Simulation summary

1. Cs4KCuO2Se in P4/mmm: GGA-PBEsol volume 33.2 A^3/atom
2. NbCo2Si2 in I4/mmm, No. 139, +2.4% biaxial strain in the (100) plane, other dimensions held: r²SCAN (remark: without LO-TO splitting) highest-frequency Γ mode without LO–TO splitting 507 cm^-1
3. magnesium germanium nitride (MgGeN2) in R3m, No. 160, +0.5% uniaxial strain along [0001]: PET-MAD-S 1.6 (machine-learned potential) volume 12.0 A^3/atom
4. La-326 (La3Ni2O6) in I4/mmm, No. 139: PET-OMat-S (machine-learned potential) volume 14.2 A^3/atom; vs experiment: volume = 13.83 Å³/atom (298 K, diffraction)
5. Be2Si2P3Sb in C2, No. 5: HSE calculated Eg (direct) 1.486 eV
6. InTaTiC in P-6m2, No. 187: PET-OMAD-S (machine-learned potential) lowest zone-center optical phonon frequency (negative if imaginary) 58.29 cm^-1
7. Sn2NiInPd in P3m1, No. 156: HISS (remark: without LO-TO splitting) highest-frequency Γ mode without LO–TO splitting 169 cm^-1
8. Ni4Y2Ge2SbAs in Amm2, No. 38: r²SCAN E_f -0.73 eV per atom
9. VSe4 in P4/mcc, No. 124: MACE-MPA-0 (machine-learned potential) (remark: without LO-TO splitting) highest-frequency Γ mode without LO–TO splitting 237 cm^-1
10. Lu2KF7 in Cmmm, No. 65: r²SCAN (remark: doubtful: two programs disagree under PBEsol) volume 16.1 A^3/atom
11. Cd6BeSeTe6 in R3m, No. 160: GGA-PBEsol calculated Eg (direct) 0.551 eV
12. ZnSrF4 in I41/a, No. 88: GGA-PBEsol calculated band gap 5.13 eV